DFT results

| compound | symmetry | case | functional | remark | result | experimental value |
|---|---|---|---|---|---|---|
| TaMoO4 | I4_1md, tetragonal | temperature: 300 | Boltzmann equation in r2SCAN+U | without scattering by spins | r2SCAN+U direction-averaged lattice thermal conductivity κL at 300 K 16.4 W m-1 K-1; r2SCAN+U BTE phonon thermal conductivity κph in the direction of poorest heat conduction at 300 K 14.97 W m-1 K-1; r2SCAN+U Boltzmann-transport phonon thermal conductivity anisotropy factor (highest/lowest direction) at T = 300 K 1.28 | - |
| HgNiO2 | R-3m, rhombohedral | temperature: 300 | Boltzmann equation in r2SCAN+U | without scattering by spins | r2SCAN+U direction-averaged lattice thermal conductivity κL at 300 K 21.4 W m-1 K-1; r2SCAN+U BTE phonon thermal conductivity κph in the direction of poorest heat conduction at 300 K 17.24 W m-1 K-1; r2SCAN+U Boltzmann-transport phonon thermal conductivity anisotropy factor (highest/lowest direction) at T = 300 K 1.72 | - |
| CsNiO2 | P-1, triclinic | temperature: 300 | Boltzmann equation in r2SCAN+U | without scattering by spins | r2SCAN+U direction-averaged lattice thermal conductivity κL at 300 K 3.97 W m-1 K-1; r2SCAN+U BTE phonon thermal conductivity κph in the direction of poorest heat conduction at 300 K 0.79 W m-1 K-1; r2SCAN+U Boltzmann-transport phonon thermal conductivity anisotropy factor (highest/lowest direction) at T = 300 K 12.87 | - |
| CuBe4CoO6 | R-3m, rhombohedral | temperature: 300 | Boltzmann equation in r2SCAN+U | - | r2SCAN+U direction-averaged lattice thermal conductivity κL at 300 K 122.7 W m-1 K-1; r2SCAN+U BTE phonon thermal conductivity κph in the direction of poorest heat conduction at 300 K 41.02 W m-1 K-1; r2SCAN+U Boltzmann-transport phonon thermal conductivity anisotropy factor (highest/lowest direction) at T = 300 K 3.99; mean relative phonon linewidth at 300 K (BTE, r2SCAN+U) 0.32 %; coherence fraction κC/κL at 300 K (r2SCAN+U, BTE) 0.17 % | - |
| YNi2ScO7 | Imma, orthorhombic | temperature: 300 | Boltzmann equation in r2SCAN+U | - | r2SCAN+U direction-averaged lattice thermal conductivity κL at 300 K 4.08 W m-1 K-1; r2SCAN+U BTE phonon thermal conductivity κph in the direction of poorest heat conduction at 300 K 3.69 W m-1 K-1; r2SCAN+U Boltzmann-transport phonon thermal conductivity anisotropy factor (highest/lowest direction) at T = 300 K 1.21; mean relative phonon linewidth at 300 K (r2SCAN+U) 4.0 %; coherence fraction κC/κL at 300 K (r2SCAN+U, BTE) 17.49 % | - |
| Cs3NiO2(O2) | P-1 | temperature: 300 | Boltzmann equation in r2SCAN+U | without scattering by spins | r2SCAN+U direction-averaged lattice thermal conductivity κL at 300 K 1.85 W m-1 K-1; r2SCAN+U BTE phonon thermal conductivity κph in the direction of poorest heat conduction at 300 K 0.68 W m-1 K-1; r2SCAN+U Boltzmann-transport phonon thermal conductivity anisotropy factor (highest/lowest direction) at T = 300 K 6.15 | - |
| MgNi2O4 | P2/m | temperature: 300 | Boltzmann equation in r2SCAN+U | without scattering by spins | r2SCAN+U direction-averaged lattice thermal conductivity κL at 300 K 24.1 W m-1 K-1; r2SCAN+U BTE phonon thermal conductivity κph in the direction of poorest heat conduction at 300 K 15.04 W m-1 K-1; r2SCAN+U Boltzmann-transport phonon thermal conductivity anisotropy factor (highest/lowest direction) at T = 300 K 2.45 | - |
| VO2 | Pbca | temperature: 300 | Boltzmann equation in r2SCAN+U | without scattering by spins | r2SCAN+U direction-averaged lattice thermal conductivity κL at 300 K 12.56 W m-1 K-1; r2SCAN+U BTE phonon thermal conductivity κph in the direction of poorest heat conduction at 300 K 11.34 W m-1 K-1; r2SCAN+U Boltzmann-transport phonon thermal conductivity anisotropy factor (highest/lowest direction) at T = 300 K 1.21 | VO2 (P21/c): thermal conductivity = 3.5 W/(m K) (polycrystal, 99% dense, 295 K, laser flash) |
| CuPdO2 | P4_2/mmc, tetragonal | temperature: 300 | Boltzmann equation in r2SCAN+U | without scattering by spins | r2SCAN+U direction-averaged lattice thermal conductivity κL at 300 K 52.5 W m-1 K-1; r2SCAN+U BTE phonon thermal conductivity κph in the direction of poorest heat conduction at 300 K 51.99 W m-1 K-1; r2SCAN+U Boltzmann-transport phonon thermal conductivity anisotropy factor (highest/lowest direction) at T = 300 K 1.03 | - |
| Sr3LaAgMn2O9 | P321, trigonal | temperature: 300 | Boltzmann equation in r2SCAN+U | without scattering by spins | r2SCAN+U direction-averaged lattice thermal conductivity κL at 300 K 2.07 W m-1 K-1; r2SCAN+U BTE phonon thermal conductivity κph in the direction of poorest heat conduction at 300 K 1.78 W m-1 K-1; r2SCAN+U Boltzmann-transport phonon thermal conductivity anisotropy factor (highest/lowest direction) at T = 300 K 1.49 | - |
| ZrV3O8 | Pc, monoclinic | temperature: 300 | Boltzmann equation in r2SCAN+U | without scattering by spins | r2SCAN+U direction-averaged lattice thermal conductivity κL at 300 K 5.39 W m-1 K-1; r2SCAN+U BTE phonon thermal conductivity κph in the direction of poorest heat conduction at 300 K 4.13 W m-1 K-1; r2SCAN+U Boltzmann-transport phonon thermal conductivity anisotropy factor (highest/lowest direction) at T = 300 K 1.46 | - |
| delafossite CuGaO2 | R-3m, rhombohedral | temperature: 300 | Boltzmann equation in r2SCAN+U | - | r2SCAN+U direction-averaged lattice thermal conductivity κL at 300 K 29.0 W m-1 K-1; r2SCAN+U BTE phonon thermal conductivity κph in the direction of poorest heat conduction at 300 K 23.45 W m-1 K-1; r2SCAN+U Boltzmann-transport phonon thermal conductivity anisotropy factor (highest/lowest direction) at T = 300 K 1.70; mean relative phonon linewidth at 300 K (BTE, r2SCAN+U) 1.86 %; coherence fraction κC/κL at 300 K (r2SCAN+U, BTE) 0.53 % | - |
| Cs3NiO3 | P-1, triclinic | temperature: 300 | Boltzmann equation in r2SCAN+U | without scattering by spins | r2SCAN+U direction-averaged lattice thermal conductivity κL at 300 K 0.66 W m-1 K-1; r2SCAN+U BTE phonon thermal conductivity κph in the direction of poorest heat conduction at 300 K 0.58 W m-1 K-1; r2SCAN+U Boltzmann-transport phonon thermal conductivity anisotropy factor (highest/lowest direction) at T = 300 K 1.32 | - |
| Na3Ga2V3O12 | C2/c, monoclinic | temperature: 300 | Boltzmann equation in r2SCAN+U | - | r2SCAN+U direction-averaged lattice thermal conductivity κL at 300 K 1.50 W m-1 K-1; r2SCAN+U BTE phonon thermal conductivity κph in the direction of poorest heat conduction at 300 K 1.28 W m-1 K-1; r2SCAN+U Boltzmann-transport phonon thermal conductivity anisotropy factor (highest/lowest direction) at T = 300 K 1.44; mean relative phonon linewidth at 300 K (BTE, r2SCAN+U) 5.03 %; coherence fraction κC/κL at 300 K (r2SCAN+U, BTE) 49.91 % | - |
| CuHg3O4 | P-4, tetragonal | temperature: 300 | Boltzmann equation in r2SCAN+U | without scattering by spins | r2SCAN+U direction-averaged lattice thermal conductivity κL at 300 K 1.63 W m-1 K-1; r2SCAN+U BTE phonon thermal conductivity κph in the direction of poorest heat conduction at 300 K 0.69 W m-1 K-1; r2SCAN+U Boltzmann-transport phonon thermal conductivity anisotropy factor (highest/lowest direction) at T = 300 K 3.05 | - |
| CuBe2AlO4 | P-3m1, trigonal | temperature: 300 | Boltzmann equation in r2SCAN+U | - | r2SCAN+U direction-averaged lattice thermal conductivity κL at 300 K 86.9 W m-1 K-1; r2SCAN+U BTE phonon thermal conductivity κph in the direction of poorest heat conduction at 300 K 54.95 W m-1 K-1; r2SCAN+U Boltzmann-transport phonon thermal conductivity anisotropy factor (highest/lowest direction) at T = 300 K 1.87; mean relative phonon linewidth at 300 K (BTE, r2SCAN+U) 0.63 %; coherence fraction κC/κL at 300 K (r2SCAN+U, BTE) 0.34 % | - |